GGA-PBE predicts that a neutral missing copper atom (v<sub>Cu</sub>) in Mo<sub>2</sub>CuAl<sub>5</sub> [P4/mmm] (supercell size: 32 atoms, reference: pure elements) has a formation energy of 1.4 eV.
GGA-PBE predicts that a (11-20)-oriented Ti<sub>4</sub>HgPbC<sub>2</sub> surface [P-6m2] (7.8 Å thin film) has a density of states N(E) averaged over approximately E<sub>F</sub> ± 0.2 eV of 0.768 states/eV per atom.
PBE0 gives a neutral Se vacancy (site 1 of 4) in WMoS2Se2 [P3m1] (36-atom cell) a calculated widest band gap in the vicinity of the Fermi level of 1.425 eV and a calculated energy gap between occupied and unoccupied states of 1.425 eV. When WMoS2Se2 (alloy, P63/mmc) is measured, the optical gap is 1.74 eV (nanostructure, UV-Vis absorbance).
GGA-PBEsol gives a (11-20)-oriented AgAl surface [R-3m] (10.2 Å thin film) a surface energy of 1.0 J/m².